HSE predicts that SrZnSe2 in P-4m2 has a calculated lowest direct bandgap of 2.37 eV.
HSE gives ullmannite-type IrSbSe a calculated lowest direct bandgap of 2.06 eV.
In the lab, Cu2CdGeS4 (Pmn21) shows a band gap of 2.05 eV (orthorhombic wurtzite-like, quoted from earlier experiment). HSE gives wurtzite-stannite Cu2CdGeS4 in Pmn2_1 a calculated lowest direct bandgap of 1.71 eV.
HSE predicts that Ba2SiS4 in Pnma has a calculated lowest direct bandgap of 4.12 eV and a calculated band gap with SOC of 4.12 eV.
HSE06+D3 gives ZnGaAsS in R3m a calculated lowest direct bandgap of 2.04 eV, a calculated band gap with SOC of 1.92 eV, a theoretical density of 4.85 g/cc and a decomposition energy ΔE_d (compound minus competing phases) of 42 meV/atom.
r2SCAN+rVV10 predicts that NaGaBr4 in Pnma has a calculated lowest direct bandgap of 4.04 eV.
HSE gives MgAl2H8 in P-3m1 a calculated lowest direct bandgap of 6.17 eV.
HSE predicts that CdGa4P4S in R3m has a calculated lowest direct bandgap of 2.36 eV and a calculated band gap with SOC of 2.33 eV.